Computed values

Q: What does r²SCAN give for Co2Si2TiW (space group I-42d, #122) (no spin)?
A: The atomic volume is 13.9 Å^3/atom.

Q: What does r2SCAN+U give for K4Mn3O8 (space group Pn-3m, #224)?
A: The atomic volume is 15.3 Å^3/atom.

Q: What does r²SCAN give for BaReO3Cl3 (space group P21)?
A: The atomic volume is 22.6 Å^3/atom.

Q: What does GGA-PBE give for Al7Mg5Sc8 (space group R-3m, #166)?
A: The atomic volume is 20.3 Å^3/atom.

Measurements on Ca2InN (Cmcm) find a volume of 22.16 Å³/atom (diffraction).
Q: What does GGA-PBE give for Ca2InN (space group Cmcm)?
A: The atomic volume is 22.4 Å^3/atom.

Q: What does r²SCAN give for FeNi3Be4 (space group P4/mmm)?
A: The atomic volume is 8.9 Å^3/atom.

Experimentally, PdCu (Pm-3m) has a volume of 13.34 Å³/atom (diffraction).
Q: What does r²SCAN give for B2 PdCu (space group Pm-3m)?
A: The atomic volume is 13.2 Å^3/atom.

Task: estimate the GGA-PBE result for LuO3Y (space group R-3, #148).
Answer: atomic volume 14.3 Å^3/atom

Task: estimate the r²SCAN result for Np2Ir3Sn (space group P63/mmc).
Answer: atomic volume 19.2 Å^3/atom

Q: What does r²SCAN give for Ag5Gd2In3O10 (space group R-3m, #166)?
A: The atomic volume is 15.8 Å^3/atom.

Task: estimate the r2SCAN+U result for FeMoO5P (space group Imma, #74).
Answer: atomic volume 12.0 Å^3/atom

Q: What does r2SCAN+U give for FeO3Zn2 (space group Imm2, #44)?
A: The atomic volume is 12.0 Å^3/atom.

Q: What does r²SCAN give for GeNi2Y (space group P63/mmc, #194)?
A: The atomic volume is 16.2 Å^3/atom.

Task: estimate the r²SCAN result for CuLi5PbTl2 (space group P3m1, #156) (no spin).
Answer: atomic volume 18.1 Å^3/atom

Q: What does r²SCAN give for Zr4As3 (space group I-43d)?
A: The atomic volume is 19.4 Å^3/atom.

In the lab, CaCr2O4 (Pmmn) shows a volume of 11.79 Å³/atom (diffraction).
Q: What does r2SCAN+U give for CaCr2O4 (space group P2/c)?
A: The atomic volume is 11.7 Å^3/atom.

Q: What does r²SCAN give for AcVO4 (space group I41/a)?
A: The atomic volume is 14.4 Å^3/atom.

Task: estimate the r²SCAN result for S10Sc7U2 (space group Pm, #6).
Answer: atomic volume 19.4 Å^3/atom

Q: What does r²SCAN give for RbScTa2O7 (space group I-4m2)?
A: The atomic volume is 13.1 Å^3/atom.

Q: What does r²SCAN give for Ru5S2Se10Zn2 (space group Pca21, #29)?
A: The atomic volume is 18.0 Å^3/atom.

Task: estimate the r2SCAN+U result for Ca2Cr5O10 (space group P-1, #2).
Answer: atomic volume 11.9 Å^3/atom

Experiment gives B2ClLaO4 (P-1) a volume of 13.53 Å³/atom (diffraction).
Task: estimate the r²SCAN result for B2ClLaO4 (space group C2, #5).
Answer: atomic volume 13.6 Å^3/atom

Task: estimate the r2SCAN+U+rVV10 result for potassium manganese trichloride (KMnCl3) (space group Pnma, #62).
Answer: atomic volume 24.3 Å^3/atom

Q: What does r2SCAN+U give for CaMn2O6Sr (space group I-42m, #121)?
A: The atomic volume is 10.7 Å^3/atom.

Q: What does r²SCAN give for Ir2Ni3PtTa2 (space group Amm2, #38)?
A: The atomic volume is 13.7 Å^3/atom.

Task: estimate the r2SCAN+rVV10 result for RbAuI2 (space group I4/mcm).
Answer: atomic volume 40.2 Å^3/atom

Task: estimate the r²SCAN result for C4Ga3Ta5Ti2 (space group P63/mmc, #194).
Answer: atomic volume 13.6 Å^3/atom

Task: estimate the r²SCAN result for Li3TaS4 (space group Pmn21).
Answer: atomic volume 22.5 Å^3/atom

Q: What does r²SCAN give for chromic arsenate (CrAsO4) (space group P21/c, #14)?
A: The atomic volume is 9.5 Å^3/atom.

Measurements on SrAlF5 (P21/c) find a volume of 12.76 Å³/atom (295 K, diffraction).
Q: What does r²SCAN give for SrAlF5 (space group C2/c)?
A: The atomic volume is 14.6 Å^3/atom.

Q: What does r2SCAN+U give for Mn2PtTiO6 (space group R3)?
A: The atomic volume is 10.9 Å^3/atom.

Task: estimate the r²SCAN result for NiPd (space group Fd-3m, #227).
Answer: atomic volume 13.0 Å^3/atom